Calculated properties

cotunnite-type CaH2 (Pnma), La substituting for Ca, 1 in 8 / revTPSS / theoretical width of the largest electronic gap close to E_F: 2.897 eV / theoretical highest occupied to lowest unoccupied eigenvalue gap: 0.000 eV
CuTi2 (100) (I4/mmm), 7.2 Å slab / PET-OMat-S (machine-learned potential) / surface energy per unit area: 2.0 J/m2
Ge3Si3C2 (R3m), neutral Si-on-Ge antisite (next to 4 Si), 32 atoms per supercell / LDA / N(E) within ~0.4 eV of E_F: 0.166 states/eV per atom
RbAu4In6 (P-6m2), neutral Au-on-In antisite (11-fold site), 33-atom cell, from the pure elements / r2SCAN / formation energy: 0.3 eV
tungsten disilicide (Fmmm) / PBEsol / mean atomic volume: 13 A^3/atom [measured: WSi2 (I4/mmm): volume 13.48 Å³/atom (diffraction)]
NbTiBa2O6 (P4/mmm) / PBEsol / N(E) within ~0.4 eV of E_F: 0.214 states/eV per atom
YCuAsP (P4/nmm), (100) surface, 3.8 Å film / PBEsol (remark: doubtful) / E_vac − E_F: 4.3 eV
Al4PAs3 (Cm) / PBE / incompressibility: 71 GPa